Simulation summary

- tetragonal silver gallium sulfide: DFT (r2SCAN) volume 21.5 Å³/atom [experiment: volume = 21.15 Å³/atom (diffraction)]
- MoNTi [C2]: optB86b-vdW density of states within about 0.4 eV of the Fermi level 0.605 states/eV per atom
- 1T-titanium diselenide, at 3 GPa: rev-vdW-DF2 volume 20.1 Å³/atom [experiment: TiSe2 (P-3m1) at ambient pressure: volume = 21.60 Å³/atom (diffraction)]
- TiSiC2 [R3m]: DFT-PBEsol (remark: doubtful) electron effective mass 0.75 m_e
- GePd2Si [P2_1/m], +2.25% biaxial strain in the (010) plane, other dimensions held: DFT-PBEsol calculated band gap 0.00 eV
- zirconium silicate [P4/mmm]: SevenNet-l3i5 (machine-learned potential) formation energy -2.32 eV/atom [experiment: ZrSiO4 (zircon, I41/amd): formation enthalpy = -3.4959 eV/atom (298 K)]
- C5Hf2Si4 [R-3m], on the lattice of Ti2Si4C5: optB88-vdW density of states within about 0.4 eV of the Fermi level 0.183 states/eV per atom
- SnCN2H5Br3 [Amm2]: GLLB-SC calculated band gap 1.69 eV